C5H5N5 (P21/c): calculated and measured properties

Volume. Calculations give 9.33 Å³/atom with r2SCAN+rVV10. In the lab it is 9.58 Å³/atom (100 K, diffraction).